DFT results

At the DFT-r2SCAN level, MoRe2B4C (space group #156) shows a net magnetization of 0.00 μB/atom.

According to DFT-HSE06, charge-disproportionated CaFeO3 has a theoretical bandgap energy of 0.93 eV.

According to DFT-r2SCAN, NaCl-type SnP has a logarithmic average phonon frequency ω_log in r2SCAN of 19.7 meV, a clean-limit London penetration depth (r2SCAN) of 28 nm, an intrinsic coherence length ξ_0 from r²SCAN of 504 nm, a relative spread of the superconducting gap Δ_k across the Fermi surface in r2SCAN of 39 % and a r2SCAN product λ⟨ω²⟩ of EPC constant and mean square phonon frequency of 270 meV².

At the DFT (HSE06) level, InCrO3 (space group R-3) (start: HSE06) shows a HSE06 generalized Kohn–Sham gap underlying the G₀W₀ calculation of 3.50 eV.

According to r2SCAN+D4, BiSeBr (space group #31) has a ferroelectric double-well depth of 9.6 meV/atom and a polarisation switching energy barrier E_b of 9.6 meV/atom.

At the DFT-r2SCAN level, Cs3LaOBr4 (space group #71) shows a theoretical bandgap energy of 2.69 eV.

According to r2SCAN+rVV10, KZnSb (space group #194) has a conduction-band effective mass of 0.10 m_e.

At the DFT-HSE06 level, NaZnP (space group P63/mmc) shows a theoretical bandgap energy of 1.93 eV.

At the DFT-PBE level, MgAuAl (space group #62) shows a net magnetization of 0.00 μB/atom.

According to DFT-PBEsol, Laves phase Mg2Ir3Si has an average volume per atom of 15.2 Å^3/atom.

At the isotropic Eliashberg theory in PBEsol level, LiLuHg6 (space group #187) shows an isotropic Eliashberg T_c of 1.1 K.

At the DFT-PBEsol level, Th2Tc3Ga (space group #166) shows an E_f of -0.26 eV atom⁻¹.

According to DFT-r2SCAN, Hf6Ni16Si7 (space group Fm-3m) has a frequency of the lowest-lying optical mode of 89 1/cm, a highest Γ-point phonon frequency without LO–TO splitting of 421 1/cm and a root mean square phonon frequency ω_rms of 241 1/cm.

According to DFT-PBE, L12 YAl3 has a theoretical density of 3.65 g cm⁻³, an energy above the lowest-energy combination of other phases of 16 meV/atom, a cohesive energy (E_coh) of 4.05 eV atom⁻¹ and a density of states at the Fermi energy of 0.32 per eV per atom. Experiment gives YAl3 (phase not stated) a density of 3.613 g/cm³ (X-ray density).

At the B3LYP level, Na2Cr2O7 (space group C2/m) shows an E_f of -1.88 eV atom⁻¹. When Na2Cr2O7 (P-1) is measured, the formation enthalpy is -1962 kJ/mol.

According to DD-r2SCANH with spin-orbit coupling, Sr2BiTaO6 (space group #36) has a smallest vertical gap relative to the band gap E_g, both from DD-r2SCANH of 0.02 eV.

According to r2SCAN+D4, Br2O (space group #33) has an E_f of 0.23 eV atom⁻¹.

According to r2SCAN, for the best-conducting or the mean polarisation, CaCd2In (space group #225) has a first plasmon energy E_p (best-conducting or mean polarisation) of 9.29 eV.

According to r2SCAN+rVV10, BaBeCl4 (space group I41/a) has a theoretical density of 3.18 g cm⁻³, an energy above the lowest-energy combination of other phases of 30 meV/atom and a cohesive energy (E_coh) of 4.25 eV atom⁻¹.

According to DFT-r2SCAN, ZnInGa3 (space group I4mm) has an average volume per atom of 19.4 Å^3/atom.

At the DFT-r2SCAN level, NaCo2As2 (space group #139) shows a ρ(300 K) of 33.2 uOhm cm.

According to DFT-r2SCAN, LaNiGeH (space group #129) has a net magnetization of 0.00 μB/atom.

At the DFT-r2SCAN level, Li2GeO3 (space group C2/c) shows an average volume per atom of 8.4 Å^3/atom. As measured, Li2GeO3 (Cmc21) has a volume of 10.66 Å³/atom (diffraction).

According to r2SCAN+rVV10, ThAl3 (space group P63/mmc) has an E_f of -0.42 eV atom⁻¹. Experimentally, ThAl3 (P63/mmc) has a formation enthalpy of -26.7 kcal/mol (298 K).

According to r2SCAN+rVV10, Li3LuF6 (space group #5) has a frequency of the softest optical mode at the Brillouin-zone center of 60 1/cm and a highest Γ-point phonon frequency including LO–TO splitting of 639 1/cm.

At the DFT-r2SCAN level, VSiAs (space group I4/mmm) shows an average volume per atom of 14.5 Å^3/atom.

According to r2SCAN+rVV10, Na2Sr2N (space group #164) (wavelength: 633, thickness: 10) has a minimum plasma frequency over polarization directions of 1.06 eV, an optical transmission window width above the lowest-energy plasmon of 0.00 eV, a reflectance (633 nm) of 55 %, a −ε′/ε″ (633 nm) of 1.19, a L* value of 75 and an a* (redness/greenness) of 2.

At the DFT-r2SCAN level, BaZn(BO3)F (space group P-6) (remark: without LO-TO splitting) shows a top zone-centre optical mode of 1252 1/cm.

According to r2SCAN+rVV10, Mg2AsI (space group #156) has an E_f of -0.90 eV atom⁻¹.

According to r2SCAN+rVV10, Ba3AsI3 perovskite has an average volume per atom of 45.8 Å^3/atom.

At the r2SCAN+rVV10 level, GaSn2I5 (space group I4/mcm) shows an E_f of -0.43 eV atom⁻¹.

According to DFT-r2SCAN, LaThIrC2 (space group #107) has an E_f of -0.40 eV atom⁻¹.